Calculated properties

We ran PBE+D3(BJ) on PtSnSSe3 [Pm, #6] and found that its B_0 is 48 GPa.
We ran DFT (r2SCAN) on NbAlO4 [Pbcn, #60] and found that its unit-cell parameter a is 4.478 Å, its lattice constant b is 11.30 Å and its lattice parameter c is 4.760 Å.
When a (010)-oriented surface of NbTaTiC3 [Imm2, #44] (8.8 Å film) is calculated with DFT (PBEsol), the surface energy σ is 1.75 J/m².
When Hf4CN2 [I-4m2, #119] is calculated with PET-OMAD-S (machine-learned potential), the C44 is 113.8 GPa.
We ran DFT (LDA) on a neutral Al vacancy in wurtzite AlAs [P63mc] (48-atom cell, As-rich) and found that its formation energy E_f is 3.29 eV.
When Sn8Ge4Pb3Si [P3m1, #156] is calculated with DFT (LDA) (remark: doubtful: it includes the strain energy of another functional's geometry), the formation energy from the elements is 0.16 eV per atom.
When Zr3HfO8 [I-42m, #121] is calculated with DFT (PBE), the static dielectric constant ε_0 is 103.9.
When a (110)-oriented film of AlSb (about 9 Å thick, with As for the outermost Sb) is calculated with DFT (PBEsol), the mean nearest-neighbour (NN) spacing is 2.522 Å, the vertical height h between the lowest and highest atoms is 6.557 Å and the distance from a substituent to the closest unsubstituted atom of the slab is 2.457 Å.
We ran GFN1-xTB (tight binding) on AgCl [F-43m, #216] and found that its V/N is 27.7 Å3/atom. In experiments on AgCl (Fm-3m), the volume is 21.33 Å³/atom (diffraction).
We ran PBE0@PBE on the (11-20) surface of BiSb [R3m] (6.7 Å film) and found that its computed minimum direct band gap is 1.477 eV.
When CsPbI2Cl [P4/mmm] is calculated with PBE+D3(BJ), the formation energy from the elements is -1.38 eV per atom.
When an ultrathin sheet of Td-WTe2 (2 layers) is calculated with optB88-vdW, the electronic density of states near the Fermi level (within about 0.2 eV) is 0.175 states/eV per atom.
When an ultrathin sheet of GaIn3Te4 [Pm, #6] (2 layers) is calculated with DFT (LDA) (remark: doubtful), the ionization potential is 5.17 eV.
When an ultrathin sheet of InS [P-6m2, #187] (4 layers) is calculated with HSE06+D3(BJ), the ionization potential is 6.33 eV.
We ran HSE06@PBE on a (110)-oriented surface of rock-salt PbSe (17.5 Å film) and found that its ionization potential is 4.96 eV.
When Zn2Ba [Imma, #74] is calculated with DFT (PBE), the V/N is 28.5 Å3/atom.
We ran MACE-MPA-0 (machine-learned potential) on a (11-20)-oriented surface of AuSbTe2 [R3m, #160] (8.3 Å film) and found that its surface energy σ is 0.24 J/m².
When an ultrathin sheet of GeBiSbTe4 [R3m, #160] (2 layers) is calculated with rev-vdW-DF2 (remark: doubtful), the electron affinity (EA) is 4.43 eV.
When an ultrathin sheet of ZrAsBr [P3m1, #156] (2 layers) is calculated with PBE+D3(BJ) (remark: doubtful), the electron affinity (EA) is 3.60 eV.
We ran RPBE on a (11-20)-oriented surface of layered hexagonal AlN (16.5 Å film) and found that its electron affinity (EA) is 2.31 eV. Experimentally, AlN (wurtzite, P63mc) has an electron affinity of 1.9 eV (298 K).
We ran DFT (r2SCAN) on Cd5S4Se [R3m, #160] (remark: doubtful: it includes the strain energy of another functional's geometry) and found that its formation energy from the elements is -0.78 eV per atom.
When a neutral Ti interstitial in TiSiC2 [P3m1] (36-atom cell) is calculated with DFT (PBE) (remark: doubtful), the net magnetic moment of the simulation cell (spin only) is 0.149 μ_B and the largest local magnetic moment (spin contribution) is 0.119 μ_B.
When a (010)-oriented surface of beta-WP2 (22.4 Å film) is calculated with rev-vdW-DF2, the computed electronic band gap is 0.00 eV. In the lab, bulk WP2 (Cmc21) shows a band gap of 0 eV (a metal, no gap).
When a neutral Pb vacancy (site 2 of 2) in Ca3La3Pb2 [R-3m] (32-atom cell) is calculated with PBE+D3, the electronic density of states near the Fermi level (within about 0.4 eV) is 0.933 states/eV per atom.
We ran DFT (r2SCAN) on In substituting for Si (site 3 of 4) in Si6C5Ge [Pmm2] (1 in 24) and found that its electronic density of states near the Fermi level (within about 0.4 eV) is 0.050 states/eV per atom.
When a (110)-oriented film of Ca (about 14 Å thick, with Mg for the outermost Ca) is calculated with AM05, the electron work function is 3.31 eV.
When a neutral Mg vacancy in Sc2MgO4 [Fd-3m] (28-atom cell) is calculated with DFT (PBEsol), the mean outward relaxation of the nearest neighbours around the defect is 0.177 Å and the largest displacement of a host atom is 0.178 Å.
We ran DFT (PBEsol) on Si5GeN8 [R-3m, #166] and found that its formation energy from the elements is -0.97 eV per atom.
We ran DFT (PBEsol) on a (001)-oriented surface of Sn2Ni3Sb2 [C2/m, #12] (15.4 Å film) and found that its mean nearest-neighbour (NN) spacing is 2.556 Å, its film thickness measured between the outermost atomic centers is 13.45 Å and its minimum nearest-neighbour distance is 2.441 Å.
We ran DFT (PBE) on an ultrathin sheet of WMo3P4Br4 and found that its mean nearest-neighbour (NN) spacing is 2.504 Å, its vertical height h between the lowest and highest atoms is 3.454 Å, its unit-cell parameter a is 6.524 Å, its average distance between Mo and its 6 nearest neighbours is 2.547 Å and its average distance between W and its 6 nearest neighbours is 2.547 Å.
We ran LAK on Ba2FeTaO6 [P4/mmm] and found that its electronic density of states near the Fermi level (within about 0.4 eV) is 0.081 states/eV per atom, its spin polarisation near the Fermi level is -46.76 % and its largest local magnetic moment (spin contribution) is 4.088 μ_B.
We ran DFT (PBEsol) on the (110) surface of LiBeIrCu [F-43m] (5.9 Å film) and found that its computed electronic band gap is 0.00 eV.